Computed values

Formula	Space group	Case	Functional	Volume [Å³/atom]	expt.
pyrochlore Mn2Sb2O7	-	-	r²SCAN+U	11.9	Mn2Sb2O7 (P3121): volume 11.81 Å³/atom (diffraction)
TaGaSb	P4/nmm, no. 129	-	r²SCAN	19.1	-
V4Ni12Cu3Zn	P21/m, no. 11	-	r²SCAN	11.1	-
Er2TeSe2	Immm, no. 71	-	r²SCAN+rVV10	30.6	-
PdRhTe3	P63mc, no. 186	-	r²SCAN+rVV10	22.8	-
La2CuGaO6	P21/c, no. 14	-	r²SCAN	11.7	-
Bi4AuMo2ReO16	P2, no. 3	-	r²SCAN	14.5	-
CaNi5	P6/mmm, no. 191	-	r²SCAN	13.4	-
TaRh3Pt4	P4/mmm, no. 123	treated as non-magnetic	r²SCAN	14.9	-
YBi3O6	R3m, no. 160	-	HSE06+D3	16.6	-
W3Rh2SiC	Fd-3m, no. 227	-	r²SCAN	13.1	-
Lu2Mg3O6	C2/m	-	PBE0	11.9	-
4H-GaAs	-	-	LDA	22.0	GaAs (F-43m): volume 22.59 Å³/atom (diffraction)
Cr3B2	Cmmm	no spin	r²SCAN	8.9	-
Ba4Ge3O10	C2	-	r²SCAN	16.9	-
K6Mo2O9	Fm-3m, no. 225	-	r²SCANh	20.4	-
NaCuHfSe3	P21/m, no. 11	-	r²SCAN	22.3	NaCuHfSe3 (Pnma): volume 22.00 Å³/atom (diffraction)
NaPd2GaSe4	Pmmn	-	HSE	22.3	-
LiCuZnTe2	P-4m2	no spin	HSE	24.3	-
Te	R-3m	-	r²SCAN+rVV10	31.8	Te (P3121): volume 34.00 Å³/atom (diffraction)
Cs2Sr3Ti4O11(OH)2	Fmm2	-	r²SCAN+rVV10	13.0	-
CeTaC2	Pnma, no. 62	-	r²SCAN	14.3	-
CuMoSBr	P63/m	-	r²SCAN	23.8	-
AlV4S8	R3m, no. 160	-	r²SCAN	17.6	-
Hf12Ta5WSi12	P4/m, no. 83	treated as non-magnetic	r²SCAN	17.0	-
HfNb2C2	P-3m1	-	r²SCAN	13.6	-
luzonite-type InGa3P4	P-43m, no. 215	-	r²SCANh	21.4	-
RbNbO3	P42/m	-	r²SCAN	17.2	RbNbO3 (P-1): volume 17.27 Å³/atom (diffraction)
Cu3PSeS3	Pmn21, no. 31	-	r²SCAN+rVV10	17.6	-
Ba3CrN3	P63/m, no. 176	-	r²SCAN	23.4	-
Ni11Fe2O14	P-1, no. 2	-	r²SCAN+U	9.5	-
CdS2	Pnnm, no. 58	-	r²SCAN	21.8	-